First-principles data

With PBEsol, we obtain for a neutral missing Pt atom (V$_{Pt}$) (site 3 of 5) in tetragonal TaFePt$_{14}$ (P4/mmm) (32-atom cell) (remark: doubtful) a total magnetic moment per cell of 8.239 Bohr magnetons.

Calculations on the (100) surface of Co2Pt2Ni3 (C2/m) (12.0 Å film) with BEEF-vdW yield a net spin moment of 0.93 μB per atom.

Calculations on a neutral Se vacancy (site 2 of 6) in Ga8TeSe6S (P3m1) (48-atom cell) with r2SCAN+D3(BJ) yield a theoretical max. energy gap near E$_{F}$ of 0.388 eV and a theoretical gap between the highest occupied and lowest unoccupied levels of 0.388 eV.

With r2SCAN, we obtain for a film with its surfaces parallel to the (10-11) planes of molybdenum(III) oxide (about 10 Å thick) an electron work function of 3.96 eV.

With mBEEF, we obtain for a (100)-oriented surface of orthorhombic ordered Ba$_{0.5}$Sr$_{0.5}$Al (Cmcm) (9.0 Å film) (remark: doubtful: it includes the strain energy of another functional's geometry) a surface energy γ of 0.67 J/m2.

With PET-OMat-S+D3(BJ) (machine-learned potential), we obtain for S-site As (As$_{S}$) (site 1 of 3) in hexagonal gallium(III) sulfide (1 in 18) a substitution energy of 1.99 eV.

With r2SCAN+D3(BJ), we obtain for triclinic CaSi$_{2}$O$_{5}$ (P-1) a formation enthalpy of -3.17 eV per atom. In experiments on it, the formation enthalpy is -2483 kJ/mol, or -3.217 eV per atom (by high-temperature oxide melt calorimetry).

Calculations on a neutral missing S atom (V$_{S}$) (site 1 of 5) in monoclinic Mg$_{2}$Zn$_{4}$S$_{5}$Se (Cm) (36-atom cell, from the pure elements) with r2SCAN yield an energy of formation of 4.32 eV.

With PET-MAD-S 1.6+D3(BJ) (machine-learned potential), we obtain for Sc2CF2 MXene (P-3m1) a Voigt–Reuss–Hill shear modulus of 58.28 GPa, a VRH-averaged elastic modulus E of 138.2 GPa, a Hill-averaged Poisson ratio of 0.186, a longitudinal wave speed c$_{L}$ in a polycrystal of 6.338 km s⁻¹, a polycrystalline shear wave velocity of 3.937 km s⁻¹ and a Θ$_{D}$ (elastic) of 558.9 K.

With r2SCAN+rVV10, we obtain for ScCrW4 (Cm) a formation enthalpy of 0.20 eV per atom.

With rVV10, we obtain for an isolated sheet of 4H-silver iodide (P6$_{3}$mc) (4 layers) an electron effective mass of 0.23 mₑ.

Calculations on orthorhombic BaSr$_{3}$Pd$_{2}$Ag$_{6}$Ga$_{8}$ (Fmm2) with PBEsol (remark: doubtful: the cell and its end members may not have kept one structure) yield an excess enthalpy over a mechanical mixture of P-4m2 Ba$_{2}$PdAg$_{3}$Ga$_{4}$ and P-4m2 Sr$_{2}$PdAg$_{3}$Ga$_{4}$ of 0.450 meV atom⁻¹.

Calculations on Ge substituting for Mn (4-fold site) in LaMn7O12 (Im-3) (1 in 14) with PBEsol+DMFT yield a largest paramagnetic-state d-shell local moment at long times of 3.978 Bohr magnetons and a largest instantaneous d-electron local moment of 4.093 Bohr magnetons.

With AM05, we obtain for a (010)-oriented surface of orthorhombic Ti$_{2}$Cu$_{3}$Al (Cmmm) (19.0 Å film) (remark: doubtful: it includes the strain energy of another functional's geometry) a surface energy γ of 2.26 J/m2.

With HSE06, we obtain for tetragonal CrRh$_{2}$Co (I4/mmm) (remark: doubtful: it includes the strain energy of another functional's geometry) a formation enthalpy of -0.14 eV per atom.

With MS-PBEl, we obtain for a (10-10)-oriented surface of hexagonal Mg$_{3}$Y$_{3}$PtPd$_{2}$ (P-62m) (6.3 Å film) an electron work function of 3.04 eV.

Calculations on a (100)-oriented surface of tetragonal gallium arsenide (P4$_{2}$/mnm) (10.4 Å film) with PBEsol+D3(BJ) (remark: doubtful: it includes the strain energy of another functional's geometry) yield a surface energy γ of 0.68 J/m2. Experiment gives GaAs (zinc-blende, F-43m) a surface energy of 0.86 J/m² ((110) face).

Calculations on neutral Si on the Sn site (Si$_{Sn}$) in orthorhombic ordered Si$_{0.5}$Ge$_{0.25}$Sn$_{0.25}$ (I2$_{1}$2$_{1}$2$_{1}$) (32-atom cell) with optB88-vdW yield a theoretical max. energy gap near E$_{F}$ of 0.387 eV and a theoretical gap between the highest occupied and lowest unoccupied levels of 0.387 eV.

Calculations on Ga substituting for Pb in K2Pb2O3 (I213) (1 in 8) with r2SCAN yield a unit-cell edge length a of 8.415 Å, an average distance from the impurity site to the 3 nearest atoms of 1.865 Å and a ΔV$_{atom}$/V$_{atom}$ of -1.238 %.

Calculations on triclinic Li$_{2}$CdSiSeS$_{2}$Te (P1) with MACE-MPA-0 (machine-learned potential) yield an excess enthalpy over a mechanical mixture of Cm Li$_{2}$CdSiSe$_{3}$Te and Cm Li$_{2}$CdSiS$_{3}$Te of -2.161 meV atom⁻¹.

With r2SCAN, we obtain for the (110) surface of YSc2InN4 (Imma) (6.9 Å film) an IP of 3.87 eV.

With PBEsol, we obtain for a (11-20)-oriented surface of trigonal CdZn$_{3}$Se$_{3}$Te (P3m1) (4.1 Å film) an IP of 5.90 eV.

Calculations on a neutral missing Si atom (V$_{Si}$) (site 3 of 3) in a sheet of silicon arsenide (36-atom cell) with mBEEF yield an IP of 5.45 eV.

Calculations on triclinic Al$_{3}$Ga$_{2}$NP$_{4}$ (P1) with r2SCAN (remark: doubtful) yield a m$_{h}$* (harmonic average over directions) of 0.424 mₑ.